Simulation summary

Q: What does PET-OMat-S (machine-learned potential) give for La2AgAuIn2Ga4 (C2) (-0.8% biaxial strain in the (001) plane) (remark: without LO-TO splitting)?
A: The highest phonon wavenumber at q = 0 (without LO–TO splitting) is 223 1/cm.

Q: What does GFN1-xTB (tight binding) give for hexagonal diamond Sn (remark: without LO-TO splitting)?
A: The highest phonon wavenumber at q = 0 (without LO–TO splitting) is 224 1/cm.
As measured, Sn (β-Sn, I41/amd) has a highest zone-centre phonon of 132.5 cm⁻¹ (Γ5 mode, neutron scattering).

Q: What does rVV10 give for Hf3S5Se (R3) (remark: without LO-TO splitting)?
A: The highest phonon wavenumber at q = 0 (without LO–TO splitting) is 312 1/cm.

Q: What does DFT-r2SCAN give for rhombohedral KNbO3 (+3% shear strain between [11-20] and [1-100]) (remark: without LO-TO splitting)?
A: The highest phonon wavenumber at q = 0 (without LO–TO splitting) is 595 1/cm.
Measurements on unstrained KNbO3 (R3m) find a highest zone-centre phonon of 600 cm⁻¹ (A1(TO) frequency).

Q: What does PET-OMAD-S (machine-learned potential) give for Mg2YAg (F-43m) (remark: without LO-TO splitting)?
A: The highest phonon wavenumber at q = 0 (without LO–TO splitting) is 245 1/cm.

Task: estimate the PET-OMat-S (machine-learned potential) result for Co4Zn (I4/m) (at 8 GPa) (remark: without LO-TO splitting).
Answer: highest phonon wavenumber at q = 0 (without LO–TO splitting) 277 1/cm

Q: What does r2SCAN+rVV10 give for BaSrGe4As4 (P2/m) (on the lattice of BaSrGe4P4) (remark: without LO-TO splitting)?
A: The highest phonon wavenumber at q = 0 (without LO–TO splitting) is 241 1/cm.

Q: What does DFT-PBEsol give for MoRh (P-6m2) (remark: without LO-TO splitting)?
A: The highest phonon wavenumber at q = 0 (without LO–TO splitting) is 211 1/cm.

Q: What does PET-OMat-S (machine-learned potential) give for Ag2AsS3 (Imm2) (-3% biaxial strain in the (100) plane) (remark: without LO-TO splitting)?
A: The highest phonon wavenumber at q = 0 (without LO–TO splitting) is 356 1/cm.

Task: estimate the DFT-r2SCAN result for ZnZrF6 (R-3) (remark: without LO-TO splitting).
Answer: highest phonon wavenumber at q = 0 (without LO–TO splitting) 664 1/cm

Task: estimate the DFT-r2SCAN result for Sr3LaY3O9 (R3) (on the lattice of Ba3LaY3O9) (remark: without LO-TO splitting).
Answer: highest phonon wavenumber at q = 0 (without LO–TO splitting) 599 1/cm

Q: What does DFT-r2SCAN give for In6WO12 (R-3) (-1.5% biaxial strain in the (0001) plane) (remark: without LO-TO splitting)?
A: The highest phonon wavenumber at q = 0 (without LO–TO splitting) is 823 1/cm.

Q: What does DFT-HSE06 give for Mg6HgS6Se (R3m) (remark: without LO-TO splitting)?
A: The highest phonon wavenumber at q = 0 (without LO–TO splitting) is 415 1/cm.

Q: What does DFT-PBEsol give for SrSnN (P4/nmm) (remark: without LO-TO splitting)?
A: The highest phonon wavenumber at q = 0 (without LO–TO splitting) is 632 1/cm.

Q: What does DFT-r2SCAN give for ordered Ta0.5Nb1.5Ni (Fmm2) (remark: without LO-TO splitting)?
A: The highest phonon wavenumber at q = 0 (without LO–TO splitting) is 326 1/cm.

Q: What does DFT-PBEsol give for ZrSiSb2 (Amm2) (remark: without LO-TO splitting)?
A: The highest phonon wavenumber at q = 0 (without LO–TO splitting) is 349 1/cm.

Task: estimate the GFN1-xTB (tight binding) result for rhombohedral MoS2 (-1% uniaxial strain along [1-100]) (remark: doubtful: it relaxed to a cell whose proportions differ from the given one's by over 8%; without LO-TO splitting).
Answer: highest phonon wavenumber at q = 0 (without LO–TO splitting) 405 1/cm
In the lab, unstrained MoS2 (P63/mmc) shows a highest zone-centre phonon of 470 cm⁻¹ (300 K, infrared reflectivity).

Q: What does DFT-r2SCAN give for CaAg2 (Imma) (-1.5% biaxial strain in the (010) plane) (remark: without LO-TO splitting)?
A: The highest phonon wavenumber at q = 0 (without LO–TO splitting) is 186 1/cm.

Q: What does DFT-HSE06 give for YAg5 (F-43m) (remark: without LO-TO splitting)?
A: The highest phonon wavenumber at q = 0 (without LO–TO splitting) is 241 1/cm.

Q: What does DFT-r2SCAN give for Eu2PdCuP2 (P-6m2) (on the lattice of Ca2PdCuP2) (remark: without LO-TO splitting)?
A: The highest phonon wavenumber at q = 0 (without LO–TO splitting) is 360 1/cm.

Task: estimate the DFT-HSE06 result for ordered CuAlSe0.5S1.5 (C2) (+2% uniaxial strain along [010], other dimensions held) (remark: without LO-TO splitting).
Answer: highest phonon wavenumber at q = 0 (without LO–TO splitting) 427 1/cm

Task: estimate the MACE-MPA-0 (machine-learned potential) result for Ba2TlAlO5 (Imma) (remark: without LO-TO splitting).
Answer: highest phonon wavenumber at q = 0 (without LO–TO splitting) 730 1/cm

Task: estimate the DFT-PBEsol result for Mg2Ir3Sb (P-3m1) (remark: without LO-TO splitting).
Answer: highest phonon wavenumber at q = 0 (without LO–TO splitting) 329 1/cm

Task: estimate the DFT-r2SCAN result for Ga5Al2As4Sb3 (R3m) (remark: without LO-TO splitting).
Answer: highest phonon wavenumber at q = 0 (without LO–TO splitting) 371 1/cm

Task: estimate the EAM (force field) result for WNi2 (P6/mmm) (remark: without LO-TO splitting).
Answer: highest phonon wavenumber at q = 0 (without LO–TO splitting) 277 1/cm

Task: estimate the DFT-r2SCAN result for NiSi2 (Pnnm) (remark: without LO-TO splitting).
Answer: highest phonon wavenumber at q = 0 (without LO–TO splitting) 430 1/cm

Q: What does DFT-PBEsol give for HgSnAs2 (I-42d) (remark: without LO-TO splitting)?
A: The highest phonon wavenumber at q = 0 (without LO–TO splitting) is 220 1/cm.

Task: estimate the SevenNet-l3i5 (machine-learned potential) result for SrCo2Si2 (I4/mmm) (on the lattice of SrCo2Ge2) (remark: without LO-TO splitting).
Answer: highest phonon wavenumber at q = 0 (without LO–TO splitting) 348 1/cm

Task: estimate the BEEF-vdW result for AgZn2InO4 (I-42m) (-3% uniaxial strain along [110]) (remark: without LO-TO splitting).
Answer: highest phonon wavenumber at q = 0 (without LO–TO splitting) 534 1/cm

Q: What does HSE06+D3 give for Te2Se (P63mc) (+3% uniaxial strain along [1-100], other dimensions held) (remark: without LO-TO splitting)?
A: The highest phonon wavenumber at q = 0 (without LO–TO splitting) is 203 1/cm.

Q: What does DFT-r2SCAN give for K2Na2OSe (P4mm) (-1.6% biaxial strain in the (100) plane) (remark: without LO-TO splitting)?
A: The highest phonon wavenumber at q = 0 (without LO–TO splitting) is 271 1/cm.

Q: What does PET-OMat-S+D3(BJ) (machine-learned potential) give for anatase TiO2 (I41/amd) (remark: without LO-TO splitting)?
A: The highest phonon wavenumber at q = 0 (without LO–TO splitting) is 619 1/cm.
Experiment gives it a highest zone-centre phonon of 639 cm⁻¹ (anatase, powder, Raman).